| Compound | Symmetry | System | Functional | Remark | Result | measured |
|---|---|---|---|---|---|---|
| FeIr<sub>6</sub>Cu | P4/mmm, No. 123 | -3.6% uniaxial strain along [110] | r²SCAN | - | calculated band gap 0.0 eV | - |
| Rh<sub>3</sub>Ni<sub>5</sub> | I-4m2, No. 119 | - | PET-OMat-S (machine-learned potential) | - | energy of formation 0.0 eV per atom | - |
| Sr<sub>2</sub>YScPd<sub>4</sub>Zn<sub>4</sub> | C2/m, No. 12 | - | r²SCAN | - | calculated band gap 0.0 eV | - |
| hexagonal Ge2Bi2Te5 | P-3m1 | -0.8% biaxial strain in the (0001) plane | rev-vdW-DF2 | doubtful | mean electron mass 0.10 electron masses | - |
| LaMn2 | Fd-3m | - | vdW-DF | not the ground state | bulk modulus 36 GPa | - |
| Al7N3As3Sb | Imm2 | - | PET-OMAD-S (machine-learned potential) | without LO-TO splitting | top optical phonon 622 cm⁻¹ | - |
| Ir<sub>7</sub>Sn | Fm-3m, No. 225 | - | GFN1-xTB (tight binding) | - | lowest optical phonon at the zone centre (negative if imaginary) 83.64 cm⁻¹ | - |
| Cu<sub>4</sub>P<sub>6</sub>N<sub>12</sub>O | I-43m, No. 217 | - | GGA-PBEsol | - | energy of formation -0.2 eV per atom | - |
| CdZnGeSe<sub>4</sub> | I-4, No. 82 | - | GGA-PBEsol | - | hole mass (harmonic mean over directions) 0.238 m_e | - |
| SnGeSTe | Pm | +1.5% uniaxial strain along [010] | vdW-DF-C09 | doubtful | mean electron mass 0.28 electron masses | - |
| γ′-Ni3Al | Pm-3m | +1.6% uniaxial strain along [111] | PET-OMat-S (machine-learned potential) | - | volume 11 Å³ per atom | - |
| oxalonitrile (C<sub>2</sub>N<sub>2</sub>) | Pbca, No. 61 | - | HSE06+D3 | - | calculated smallest direct gap 6.258 eV | - |
| cubic PbVO<sub>3</sub> | Pm-3m, No. 221 | - | WC | doubtful: the k-mesh, or the interpolation on it, may be too coarse | net moment 0.1 μB per atom | - |
| CoAu<sub>4</sub>Ni<sub>2</sub>Cu | P4mm, No. 99 | - | optB86b-vdW | - | density of states within about 0.2 eV of the Fermi level 1.013 states/eV per atom; spin polarisation near the Fermi level -45.37 %; largest spin moment on one atom 1.734 μB | - |
| Ba2CuO3 | Immm | -1.6% biaxial strain in the (001) plane | r²SCAN | - | volume 17 Å³ per atom | - |
| 3R-TaS2 | R3m | +1% biaxial strain in the (0001) plane, other dimensions held | BEEF-vdW | - | density of states within about 0.2 eV of the Fermi level 0.837 states/eV per atom; mean Fermi velocity 2.372 10⁵ m/s; energy relative to the unstrained cell 2.972 meV/atom; mean in-plane stress, positive in tension 2.300 GPa | - |
| C12H16Cl2AuN4O2 | P-1 | -0.8% biaxial strain in the (001) plane | HSE06+D3(BJ) | - | volume 10 Å³ per atom | - |
| CdMn3Se2Te2 | R3m | at 2 GPa | vdW-DF-C09 | not the ground state | net moment 1.9 μB per atom | - |
| Cs<sub>2</sub>Cu<sub>2</sub>HfSe<sub>4</sub> | C2, No. 5 | - | GGA-PBEsol | doubtful: it relaxed to a cell whose proportions differ from the given one's by over 8% | volume 27 Å³ per atom | - |
| CsPrS<sub>2</sub> | R-3m, No. 166 | - | GGA-PBEsol | - | mean Fermi velocity 0.463 10⁵ m/s; spin polarisation near the Fermi level 100 %; largest spin moment on one atom 1.983 μB | - |
| CoCuAl5 | R3m | - | GGA-PBEsol | - | volume 14 Å³ per atom | - |
| moissanite-6H (carborundum) | - | - | GGA-PBEsol | - | elastic constant C33 545.4 GPa; elastic constant C44 159.3 GPa; Poisson's ratio (Hill average) 0.172; Vickers hardness (empirical estimate) 28.10 GPa; longitudinal speed of sound in a polycrystal 12.08 km/s; transverse speed of sound in a polycrystal 7.601 km/s | C33 = 550 GPa (6H), C44 = 168 GPa (6H, 300 K, ultrasonic resonance), Poisson's ratio = 0.16 (α (mainly 6H), ceramic, pressureless sintered with B, residual graphite, density 3.163 g/cm3, ultrasonic wave speeds), microindentation hardness = 25 GPa (6H, 300 K), longitudinal speed of sound = 13300 m/s (6H, 300 K, ultrasonic resonance); SiC (phase not stated): transverse speed of sound = 7.49 km/s |
| MgSnO<sub>2</sub> | Imma, No. 74 | on the lattice of CdSnO2 | LDA | - | calculated band gap 1.7 eV | - |
| Mn<sub>2</sub>SnSe<sub>4</sub> | I-42m, No. 121 | - | DD-r²SCANH | - | calculated smallest direct gap 1.779 eV; largest spin moment on one atom 4.296 μB | - |
| AlB2-type tantalum diboride | P6/mmm, No. 191 | +3% biaxial strain in the (10-10) plane, other dimensions held | GGA-PBEsol | - | density of states within about 0.2 eV of the Fermi level 0.366 states/eV per atom; mean Fermi velocity 8.172 10⁵ m/s; energy relative to the unstrained cell 35.60 meV/atom; mean in-plane stress, positive in tension 19.66 GPa | - |
| Ti<sub>4</sub>Ru<sub>2</sub>NiAl<sub>9</sub> | P4mm, No. 99 | - | r²SCAN | - | density of states within about 0.4 eV of the Fermi level 0.642 states/eV per atom; shear modulus (Hill average) 72.05 GPa; Young's modulus (Hill average) 184.8 GPa; elastic constant C11 214.5 GPa; elastic constant C12 96.21 GPa; elastic constant C13 114.9 GPa | - |
| NaBa<sub>2</sub>Sr<sub>2</sub>B<sub>3</sub>N<sub>6</sub> | Fmmm, No. 69 | - | LMBJ | - | hole mass (harmonic mean over directions) 0.911 m_e | - |
| AuGaSeTe | P-6m2, No. 187 | - | BEEF-vdW | - | calculated band gap 0.0 eV | - |
| UPSe | P4/nmm, No. 129 | - | BEEF-vdW | - | net moment 0.8 μB per atom | UPSe (I4/mmm): saturation moment per atom = 0.3433 μB (5 K, spontaneous moment from easy-axis magnetisation) |
| Ca<sub>2</sub>HfS<sub>4</sub> | Pbam, No. 55 | - | mBEEF | doubtful: it includes the strain energy of another functional's geometry | energy of formation -2.1 eV per atom | - |
| Ti<sub>3</sub>VS<sub>6</sub> | R-3, No. 148 | - | PBEsol+SOC | - | net moment 0.2 μB per atom | - |
| MnRu4Si3 | I4/mmm | - | r²SCAN | - | bulk modulus 265 GPa | - |